Formula & Space group & Case & observed & Method & Remark & Result \\
\hline
Cs2InBiI6 & Fm-3m & - & - & r²SCAN & - & calculated minimum direct band gap 0.533 eV \\
BaAl2HfO6 & P4/mmm & - & - & HSE06 & - & calculated minimum direct band gap 4.020 eV \\
Na4LiI5 & R-3m & +1% biaxial strain in the (11-20) plane & - & r²SCAN & - & calculated minimum direct band gap 4.464 eV \\
Zn3Pb5S8 & Pm & - & - & revPBE0 & - & calculated minimum direct band gap 2.870 eV \\
C8H18N2O4 & C2/m & - & - & evGW0@r2SCAN & - & calculated minimum direct band gap 8.633 eV \\
Cd2Zn3S4Te & R3m & on the lattice of Mg2Zn3S4Te & - & M08-SO & - & calculated minimum direct band gap 2.184 eV; median optical transition energy E_med 8.240 eV \\
Al2SeSCl2 & Pm & -1.2% uniaxial strain along [010] & - & QSGW & - & calculated minimum direct band gap 6.270 eV; median optical transition energy E_med 10.31 eV \\
titanium orthosilicate (TiSiO4) & Cmmm & - & - & PBEsol & - & calculated minimum direct band gap 1.046 eV \\
germanium(IV) selenide (GeSe2) & Fdd2 & +3.6% shear strain between [100] and [010] & unstrained GeSe2 (P21/c): band gap 2.74 eV (at an unstated temperature) & SCAN+rVV10 & - & calculated minimum direct band gap 1.867 eV \\
α-selenious anhydride & - & at 1.5 GPa & - & HSE06+D3(BJ) & - & calculated minimum direct band gap 5.247 eV; median optical transition energy E_med 8.568 eV \\
Hf2ZrGeO8 & Cmmm & - & - & r²SCAN & - & calculated minimum direct band gap 3.039 eV \\
SNF3 & Pnma & - & - & HSE06+D3(BJ) & - & calculated minimum direct band gap 6.076 eV \\
BaRhO6I & P312 & at 5 GPa & - & DD-r2SCANH & - & calculated minimum direct band gap 4.681 eV \\
CsMnSb & P4/nmm & - & - & PBEsol & - & calculated minimum direct band gap 0.612 eV \\
Ga2Al2PAs3 & P3m1 & +1% uniaxial strain along [0001] & - & PBEsol & - & calculated minimum direct band gap 1.046 eV \\
Nb2Co2GaP & I-42d & - & - & HSE06 & - & calculated minimum direct band gap 0.980 eV \\
Hf3GeO8 & Cmmm & - & - & r²SCAN & - & calculated minimum direct band gap 1.894 eV \\
Na2AuBi & Cmcm & - & - & HSE06 & doubtful & calculated minimum direct band gap 0.743 eV \\
Ba3La3InO9 & R3 & - & - & PBEsol & - & calculated minimum direct band gap 2.729 eV \\
Al2GeSe & I-42d & at 4 GPa & - & evGW0@r2SCAN & - & calculated minimum direct band gap 2.055 eV \\
hafnium(IV) silicate (HfSiO4) & Cmmm & - & - & GW (G₀W₀@HSE06) & - & calculated minimum direct band gap 4.372 eV \\
Cs4KCuO2Te & P4/mmm & on the lattice of Cs4KCuO2Se & - & r²SCAN & - & calculated minimum direct band gap 1.098 eV \\
HfGeTe4 & Cmc21 & at 1.5 GPa & - & r²SCAN & - & calculated minimum direct band gap 0.439 eV \\
RhBiTe & P2_13 & at 3 GPa & - & HSE06 & - & calculated minimum direct band gap 0.672 eV \\